Simulation summary

## Cs3Sb2Cl9 (Pnma)
r2SCAN+rVV10 results
average volume per atom: 31.7 Å3/atom
observed: Cs3Sb2Cl9 (P321): volume 33.68 Å³/atom (diffraction)

## Sc5SiTe4 (#87)
r2SCAN+rVV10 results
degree of elongation of the equilibrium particle shape: 1
flatness of the Wulff construction: 1.03
fractional area of the dominant set of symmetry-equivalent faces on the Wulff polyhedron: 39 %
average surface energy of the equilibrium crystal shape: 0.66 J/m²
energy of formation of a 5 nm nanocrystal: -1.120 eV per atom
particle sphericity from the Wulff construction: 0.85

## La2ZnSnBi3 (#115), (112) face
r²SCAN results
molecular NH3 adsorption energy (DFT, r2SCAN): -1.04 eV

## LiTi3Te6 (#162)
r2SCAN+rVV10 results
average surface energy of the equilibrium crystal shape: 0.42 J/m²
fractional area of the dominant set of symmetry-equivalent faces on the Wulff polyhedron: 32 %
flatness of the Wulff construction: 1.75
degree of elongation of the equilibrium particle shape: 1
particle sphericity from the Wulff construction: 0.88
energy of formation of a 5 nm nanocrystal: -0.800 eV per atom